Simulation summary

C6Cl4O2 (P21/c), at 1.5 GPa
functional: rVV10
remark: without LO-TO splitting
top optical phonon: 1633 cm⁻¹
lab value: C6Cl4O2 (P21/c) at ambient pressure: highest zone-centre phonon = 1690 cm⁻¹ (powder, FTIR absorption)

rhombohedral Be3HgZn3S7 (#160)
functional: PET-OMat-S (machine-learned potential)
remark: without LO-TO splitting
top optical phonon: 612 cm⁻¹

Hg5Sn3 (P4/mmm)
functional: DFT (PBEsol)
remark: without LO-TO splitting
top optical phonon: 94 cm⁻¹

Mg3Zn3Se4Te2 (P3m1)
functional: PET-OMAD-S+D3(BJ) (machine-learned potential)
remark: without LO-TO splitting
top optical phonon: 337 cm⁻¹